Calculated properties

Measurements on unstrained HfSiO4 (amorphous) find a band gap of 6.0 eV.
Task: estimate the HSE06@PBE result for HfSiO4 (#216) (-1.2% strain applied along the [111] axis).
Answer: computed E_gap 6.41 eV

Task: estimate the HSE06@PBE result for Li5PS4Cl2 (#38) (-1% equibiaxial strain in (001)).
Answer: computed E_gap 3.89 eV

Task: estimate the r2SCAN meta-GGA result for Cs6O2ICl (#187).
Answer: computed E_gap 2.16 eV

Q: What does DFT (PBEsol) give for Cs2PdI2F4 (#12) (remark: doubtful: the cell may not be fully relaxed)?
A: The computed E_gap is 0.58 eV.

Q: What does r2SCAN meta-GGA give for Co4Ge7Si (C2)?
A: The computed E_gap is 0.00 eV.

Q: What does GW (G0W0 from PBE) give for HfTiZr2O8 (#121)?
A: The computed E_gap is 5.35 eV.

Q: What does HSE06 hybrid DFT give for PbAs2O6 (P-31m)?
A: The computed E_gap is 3.69 eV.

Q: What does PBE0 give for Y4Bi2NbSbSe14 (#12) (remark: doubtful: the run may have ended in a false, metastable or unconverged electronic or spin state)?
A: The computed E_gap is 0.00 eV.

Task: estimate the HSEsol result for ScPb2BiO6 (#225) (in the unit cell of ScPb2TaO6).
Answer: computed E_gap 3.68 eV

Q: What does HSE06@PBE give for Sn2Ge2SeTe3 (#8) (+0.8% strain applied along the [001] axis)?
A: The computed E_gap is 0.61 eV.

Task: estimate the DFT (PBE) result for In2NAs (#31) (under biaxial strain of +3.6% in the (001) plane, other dimensions fixed).
Answer: computed E_gap 0.00 eV

In experiments on WO3 (phase not stated), the band gap is 2.6 eV (direct).
Task: estimate the DFT (PBEsol) result for WO3 (P-421m).
Answer: computed E_gap 1.18 eV

Task: estimate the PBE+D3(BJ) result for TaS2 (#166).
Answer: computed E_gap 0.00 eV

Task: estimate the WC result for MgAl2CGe (P3m1) (-2.4% uniaxial strain along [0001]).
Answer: computed E_gap 0.00 eV

Q: What does DFT (PBEsol) give for WVSe4 (#14) (FM ordering)?
A: The computed E_gap is 0.00 eV.

Measurements on unstrained Ga2PAs (alloy, F-43m) find a band gap of 2.0 eV (300 K).
Task: estimate the PBE0@PBE result for Ga2PAs (#156) (under biaxial strain of +3% in the (0001) plane, other dimensions fixed).
Answer: computed E_gap 1.84 eV

Q: What does r2SCAN meta-GGA give for Pt2Ru2GeSi3 (#6) (under biaxial strain of +3% in the (001) plane, other dimensions fixed)?
A: The computed E_gap is 0.00 eV.

As measured, Mo3Ga (A15, Pm-3n) at ambient pressure has a band gap of 0 eV (a metal, no gap).
Q: What does r2SCAN meta-GGA give for A15 Mo3Ga (at 4.5 GPa)?
A: The computed E_gap is 0.00 eV.

Task: estimate the optB88-vdW result for In5PAs4 (#119) (-1.5% strain applied along the [110] axis).
Answer: computed E_gap 0.00 eV

Task: estimate the GW (G0W0 from PBE) result for Ge3SiO8 (#12).
Answer: computed E_gap 4.59 eV

Task: estimate the GFN1-xTB (tight binding) result for Cu3AgBr4 (#215).
Answer: computed E_gap 2.10 eV

In the lab, MnBi (P63/mmc) shows a band gap of 0 eV (low-temperature phase, NiAs type, metallic, no gap).
Q: What does DFT-LDA give for MnBi (#194)?
A: The computed E_gap is 0.00 eV.

Task: estimate the DFT (PBEsol) result for TiSnSi2O8 (#71) (in the unit cell of SnGeSi2O8).
Answer: computed E_gap 1.81 eV

Q: What does DFT (PBE) give for Ti2NbCN2 (#71)?
A: The computed E_gap is 0.00 eV.

Q: What does GW (G0W0 from PBEsol) give for GeSi2 (#164) (under biaxial strain of +2% in the (0001) plane, other dimensions fixed)?
A: The computed E_gap is 0.81 eV.

In experiments on TiO2 (I41/amd), the band gap is 3.2 eV (anatase, bulk value).
Q: What does HSE06 hybrid DFT give for anatase TiO2 (I41/amd)?
A: The computed E_gap is 3.54 eV.

Task: estimate the r2SCAN meta-GGA result for Hf3CrN4 (Pm-3m).
Answer: computed E_gap 0.00 eV

Measurements on unstrained YBi2O4Cl (P4/mmm) find a band gap of 2.5 eV (powder, diffuse reflectance).
Task: estimate the BLYP result for YBi2O4Cl (#123) (under biaxial strain of +2.25% in the (110) plane, other dimensions fixed).
Answer: computed E_gap 1.51 eV

Q: What does HSE06 hybrid DFT give for TiSnS4 (#74)?
A: The computed E_gap is 0.57 eV.

Task: estimate the PBE0@PBE result for Ge5SiN8 (#82) (+1.2% equibiaxial strain in (001)).
Answer: computed E_gap 4.29 eV

Task: estimate the BLYP result for PbVO2S (P4/mmm).
Answer: computed E_gap 0.00 eV

In experiments on unstrained NiCl2 (R-3m), the band gap is 4.7 eV (single crystal, 100 K, photoconductivity).
Task: estimate the HSE06 hybrid DFT result for CdCl2-type NiCl2 (under biaxial strain of +2% in the (0001) plane, other dimensions fixed).
Answer: computed E_gap 4.12 eV